Calculated properties

HSEsol run on rhombohedral BaCu2Ni intermetallic (space group R3m, rhombohedral) finished: calculated VBM–CBM gap = 0.00 eV
rVV10+SOC run on orthorhombic iron monoboride (space group Cmcm, orthorhombic), +6.75% shear, axes [100] and [001] finished: electronic density of states near the Fermi level (within about 0.2 eV) = 0.747 states/eV per atom, maximum site-projected spin moment = 1.493 μB, maximum on-site orbital magnetic moment (absolute value) = 0.026 μB [experiment: unstrained FeB (Pnma): ordered moment 1.1 μB (for Fe, 4 K, magnetisation)]
r2SCAN run on ZnGa2STe2Se (space group P1), +1.6% biaxial strain in the (100) plane (remark: without LO-TO splitting) finished: maximum zone-center phonon frequency (no LO-TO splitting) = 310 1/cm
LDA run on orthorhombic Ca2RhNiZn intermetallic (space group Imm2, orthorhombic) finished: calculated VBM–CBM gap = 0.00 eV
PBEsol run on tetragonal CaZnO2 (calcium zinc oxide) (space group P-4m2, tetragonal) finished: hole effective mass mh* harmonically averaged over directions = 3.168 m_e
r2SCAN+D4 run on tetragonal Ga2S2Se (space group I41md, tetragonal) (remark: doubtful: it includes the strain energy of another functional's geometry) finished: ΔEf = -0.81 eV per atom
r2SCAN run on rhombohedral Hg5S2Se2Te (space group R3m, rhombohedral) finished: lowest optical phonon frequency at Γ (imaginary shown as negative) = 13.64 1/cm
r2SCAN run on tetragonal indium vanadate (space group I41/amd, tetragonal) finished: average high-frequency dielectric constant = 4.446, directionally averaged long-wavelength refractive index = 2.108, Δn (ne − no) = 0.136